DFT results

crystal  symmetry  experiment  method  volume [Å³/atom]
BaIrO5  P-1  -  r²SCAN+D3(BJ)  13.6
Zn3CdSSe2Te  Pm  -  PET-OMAD-S (machine-learned potential)  24.3
Zr2AgAuZn4  Amm2  -  PET-OMAD-S (machine-learned potential)  16.5
CsKMgSnS4  I222  -  PBE0-1/3  27.9
InGeTe3  R-3  -  HSE06+D3  32.0
AlB2-type HfB2  -  volume = 9.90 Å³/atom (diffraction)  MACE-MPA-0 (machine-learned potential)  10.0
IrPdCuGa  F-43m  -  DFT (PBEsol)  13.3
AuCu2In4  P-1  -  DFT (r2SCAN)  20.1